DFT results

We ran HSE06@PBE on orthorhombic GaB3N3As (Pmm2) and found that its calculated band gap is 1.77 eV.
When cubic Sn2BiTaO6 (Fm-3m) is calculated with GGA-PBE, the density is 7.641 g/cm³, the mean distance to the nearest neighbour is 2.225 Å, the lattice constant a is 8.567 Å and the mean distance from the Sn site to its 12 nearest neighbours is 3.033 Å.
We ran DFT-LDA on hexagonal ordered Ta0.5Nb0.5C (P-6m2) and found that its formation energy is -0.43 eV per atom.
We ran GGA-PBE on monoclinic W3AlMo2N6 (Cm) and found that its volume is 10.0 Å³ per atom.
We ran r²SCAN on zinc-blende Si0.5Ge0.5 and found that its formation energy is 0.02 eV per atom.
We ran GGA-PBEsol on PbGe2C (R3m) (-1.6% biaxial strain in the (11-20) plane) and found that its density of states within about 0.2 eV of the Fermi level is 0.092 states/eV per atom, its energy relative to the unstrained cell is 5.502 meV/atom and its mean in-plane stress, positive in tension is -2.673 GPa.
When monoclinic VNi3Si4 (Pm) is calculated with MACE-MPA-0 (machine-learned potential), the lowest optical phonon at the zone centre (negative if imaginary) is 127.8 cm⁻¹.
We ran HSE03 on a two-dimensional (2D) nanosheet of ordered SnSe0.5Te0.5 and found that its calculated band gap is 0.58 eV.
When cubic AlSb is calculated with MACE-MPA-0+D3(BJ) (machine-learned potential), the volume is 28.9 Å³ per atom. As measured, it has a volume of 28.86 Å³/atom (diffraction).
We ran optB88-vdW on orthorhombic ordered W0.5Mo0.5PI (Pmc21) and found that its density of states within about 0.4 eV of the Fermi level is 0.588 states/eV per atom.
When rhombohedral Pd3Cu3Sn2 (R-3m) (pressurized to 8 GPa) is calculated with PET-MAD-S 1.6 (machine-learned potential), the volume is 14.2 Å³ per atom.
When monoclinic VMoTe4 (P2/m) is calculated with rVV10 (remark: doubtful), the volume is 26.5 Å³ per atom.